Q: What does PBEsol give for FeSi [P2_13, #198] (lattice parameters set to OsSi values)?
A: The elastic stiffness c44 is 77.85 GPa, the maximum site-projected spin moment is 1.181 μ_B, the Poisson's ratio (Voigt–Reuss–Hill average) is 0.074, the longitudinal wave velocity of the polycrystalline aggregate is 4.957 km s⁻¹, the transverse sound velocity v_t of the polycrystalline aggregate is 3.362 km s⁻¹ and the θ_D from the mean sound velocity is 459.7 K.
When unstrained FeSi (P213) is measured, the C44 is 125.2 GPa (single crystal, 300 K). When unstrained FeSi (epsilon, P213) is measured, the Debye temperature is 494 K (from Mössbauer f-factor, 300-850 K, Mössbauer spectroscopy).

Task: estimate the SevenNet-l3i5 (machine-learned potential) result for Cu2CoSn [Fm-3m, #225] (remark: not the ground state).
Answer: formation energy 0.19 eV atom⁻¹

Task: estimate the PBE0 result for ordered Hg0.5Zn0.5Se0.5Te0.5 [R3m, #160].
Answer: calculated lowest direct bandgap 1.114 eV

Task: estimate the PET-OMAD-S (machine-learned potential) result for SrPbTi2O6 [Fm-3m, #225] (-1.5% [111] uniaxial strain).
Answer: E(ε) − E(0) 2.175 meV/atom and stress along the uniaxial loading direction (positive for tension) -3.958 GPa

Task: estimate the PBE+D3(BJ) result for ordered Hf0.75Ti0.25S2 [P2/m, #10].
Answer: volume 20.7 Å³/atom

Task: estimate the LDA result for LaLi [Pm-3m].
Answer: D(E) averaged from about 0.2 eV below to about 0.2 eV above E_F 1.474 states/eV per atom and average band velocity magnitude at E_F 3.985 10⁵ m/s

Task: estimate the PBE result for Na2InCrO4 [C2/m, #12] (+1.5% (001) biaxial strain, out-of-plane dimension fixed).
Answer: average nearest-neighbor distance ⟨d_NN⟩ 2.167 Å, minimum first-shell coordination distance d_min of Cr 2.065 Å and d_max from Cr to its first coordination shell 2.090 Å

Task: estimate the SevenNet-0 (machine-learned potential) result for pyrite-type FeTe2 (remark: doubtful: it includes the strain energy of another functional's geometry).
Answer: formation energy -0.19 eV atom⁻¹
Experiment gives FeTe2 (Pnnm) a formation enthalpy of -17.2 kcal/mol (298 K).